NpGa6 (P4/mmm, tetragonal)
functional: PBEsol+SOC
density of electronic states g(E) within roughly 0.4 eV on either side of the Fermi level: 1.240 states/eV per atom
highest spin moment of any atom: 4.303 μB
maximum on-site orbital magnetic moment (absolute value): 4.361 μB

Ca3La6BC2Pb3 (C2/m, monoclinic)
functional: MS1
density of electronic states g(E) within roughly 0.4 eV on either side of the Fermi level: 0.443 states/eV per atom

NbRh2 (P6_3/mmc, hexagonal), on the lattice of NbCo2
functional: BEEF-vdW
density of electronic states g(E) within roughly 0.4 eV on either side of the Fermi level: 1.055 states/eV per atom

In4GaAlN3As3 (Cm, monoclinic), at 10 GPa
functional: r²SCAN
density of electronic states g(E) within roughly 0.4 eV on either side of the Fermi level: 0.132 states/eV per atom

C10H4Bi2S2 (P2_1/c, monoclinic)
functional: r2SCAN+D3(BJ)
density of electronic states g(E) within roughly 0.4 eV on either side of the Fermi level: 0.088 states/eV per atom

Fe7GaAl4 (P-3m1, trigonal)
functional: HLE17
density of electronic states g(E) within roughly 0.4 eV on either side of the Fermi level: 0.586 states/eV per atom
electron spin polarization in an energy window around EF: -50.87 %
highest spin moment of any atom: 2.611 μB

Nb2IrCo (R-3m, rhombohedral)
functional: r²SCAN
density of electronic states g(E) within roughly 0.4 eV on either side of the Fermi level: 0.886 states/eV per atom
C11: 285.8 GPa
C12: 241.9 GPa
C13: 152.9 GPa
C33: 300.7 GPa
C44: -46.96 GPa

V6ON5 (I4/mmm), on the lattice of Nb6ON5
functional: HSE
density of electronic states g(E) within roughly 0.4 eV on either side of the Fermi level: 0.153 states/eV per atom
electron spin polarization in an energy window around EF: 89.49 %
highest spin moment of any atom: 1.836 μB

Ta2WCo9 (R3m, rhombohedral), +1% biaxial strain in the (10-10) plane
functional: GGA-PBEsol
density of electronic states g(E) within roughly 0.4 eV on either side of the Fermi level: 0.998 states/eV per atom
strain-induced change in total energy: 3.701 meV/atom
average in-plane stress (tensile positive): 5.243 GPa

MgFe2O3 (Immm, orthorhombic)
functional: N12
density of electronic states g(E) within roughly 0.4 eV on either side of the Fermi level: 0.532 states/eV per atom
electron spin polarization in an energy window around EF: -72.72 %
highest spin moment of any atom: 3.506 μB

Cr2NiAu (P4/mmm), +2.4% uniaxial strain along [110]
functional: GGA-PBEsol
density of electronic states g(E) within roughly 0.4 eV on either side of the Fermi level: 1.083 states/eV per atom
highest spin moment of any atom: 2.166 μB
strain-induced change in total energy: 6.114 meV/atom
uniaxial normal stress (compression negative): 6.261 GPa

CoNiZrSi2 (F222, orthorhombic)
functional: r²SCAN
density of electronic states g(E) within roughly 0.4 eV on either side of the Fermi level: 0.623 states/eV per atom

Co3Ni3GeSi5 (Pmm2, orthorhombic), -1.5% biaxial strain in the (001) plane, other dimensions held
functional: r²SCAN
density of electronic states g(E) within roughly 0.4 eV on either side of the Fermi level: 0.278 states/eV per atom
electron spin polarization in an energy window around EF: -26.77 %
highest spin moment of any atom: 0.652 μB

Fe3PO7 (R3m, rhombohedral), on the lattice of Ni3PO7
functional: vdW-DF2
density of electronic states g(E) within roughly 0.4 eV on either side of the Fermi level: 0.682 states/eV per atom
electron spin polarization in an energy window around EF: -22.26 %
highest spin moment of any atom: 1.383 μB
expt.: Fe3PO7 (R3m): ordered moment 4.14 μB (for Fe, at 4.5 K, by neutron diffraction, on a powder)

Hg3Bi3Te5Se (Cm, monoclinic)
functional: GGA-PBEsol
density of electronic states g(E) within roughly 0.4 eV on either side of the Fermi level: 0.387 states/eV per atom

Nb6Mo5Ni (Immm, orthorhombic)
functional: vdW-DF-cx
density of electronic states g(E) within roughly 0.4 eV on either side of the Fermi level: 0.742 states/eV per atom

MnN (I4/mmm)
functional: LDA
density of electronic states g(E) within roughly 0.4 eV on either side of the Fermi level: 0.753 states/eV per atom
highest spin moment of any atom: 2.637 μB
expt.: MnN (θ, tetragonally distorted rocksalt, I4/mmm): ordered moment 3.3 μB (for Mn, 298 K, neutron powder diffraction)

Ba5Ga5Sn (P-6m2, hexagonal), +1.2% biaxial strain in the (0001) plane
functional: r²SCAN
density of electronic states g(E) within roughly 0.4 eV on either side of the Fermi level: 0.360 states/eV per atom
strain-induced change in total energy: 2.059 meV/atom
average in-plane stress (tensile positive): 0.652 GPa

VSn3S7Se (P3m1), -3% biaxial strain in the (0001) plane
functional: r²SCAN
density of electronic states g(E) within roughly 0.4 eV on either side of the Fermi level: 0.265 states/eV per atom
electron spin polarization in an energy window around EF: 73.11 %
highest spin moment of any atom: 1.295 μB

Ni4B3 (Pnma), at 6 GPa
functional: r²SCAN
density of electronic states g(E) within roughly 0.4 eV on either side of the Fermi level: 0.319 states/eV per atom

ordered Hf0.5Ti0.5ZrO (P1, triclinic), at 4.5 GPa
functional: GGA-PBEsol
density of electronic states g(E) within roughly 0.4 eV on either side of the Fermi level: 0.398 states/eV per atom

CaLa3Pt2Si2 (Pm, monoclinic)
functional: rev-vdW-DF2
density of electronic states g(E) within roughly 0.4 eV on either side of the Fermi level: 0.722 states/eV per atom

MgTi2O4 (Cmcm, orthorhombic), +1.5% biaxial strain in the (001) plane
functional: GFN1-xTB (tight binding)
density of electronic states g(E) within roughly 0.4 eV on either side of the Fermi level: 1.002 states/eV per atom
strain-induced change in total energy: 2.918 meV/atom
average in-plane stress (tensile positive): 3.393 GPa

PdAu2In6 (C2/c, monoclinic)
functional: r²SCAN
density of electronic states g(E) within roughly 0.4 eV on either side of the Fermi level: 0.332 states/eV per atom
relative energy vs. Immm ordering: -0.193 meV/atom

C16H8Br8GaS4Se8 (C2/c), -1% uniaxial strain along [001]
functional: r2SCAN+D3(BJ)-ATM
density of electronic states g(E) within roughly 0.4 eV on either side of the Fermi level: 0.070 states/eV per atom

SrMoW5S8 (P1, triclinic), at 15 GPa
functional: GGA-PBEsol
density of electronic states g(E) within roughly 0.4 eV on either side of the Fermi level: 0.397 states/eV per atom

Ni7Zn3 (C2/m, monoclinic), spins alternating (010) planes
functional: optB86b-vdW
remark: doubtful: a label or description may not fit the structure that was computed
density of electronic states g(E) within roughly 0.4 eV on either side of the Fermi level: 1.121 states/eV per atom
highest spin moment of any atom: 0.252 μB

In2Al4N3As3 (P3m1, trigonal), on the lattice of Ga2Al4N3As3
functional: r²SCAN
density of electronic states g(E) within roughly 0.4 eV on either side of the Fermi level: 0.070 states/eV per atom

PdAgZnAl (F-43m, cubic)
functional: AM05
density of electronic states g(E) within roughly 0.4 eV on either side of the Fermi level: 0.277 states/eV per atom

TaMnIrRh (I-4m2, tetragonal)
functional: HSE
remark: doubtful: it relaxed to a cell whose proportions differ from the given one's by over 8%
density of electronic states g(E) within roughly 0.4 eV on either side of the Fermi level: 0.302 states/eV per atom
highest spin moment of any atom: 4.357 μB

Sc3MoN4 (P2/c, monoclinic)
functional: GGA-PBEsol
density of electronic states g(E) within roughly 0.4 eV on either side of the Fermi level: 0.209 states/eV per atom

Mn3Al2B2 (Cmmm), spins ferromagnetic
functional: TASK
density of electronic states g(E) within roughly 0.4 eV on either side of the Fermi level: 0.463 states/eV per atom
electron spin polarization in an energy window around EF: -26.40 %
highest spin moment of any atom: 3.149 μB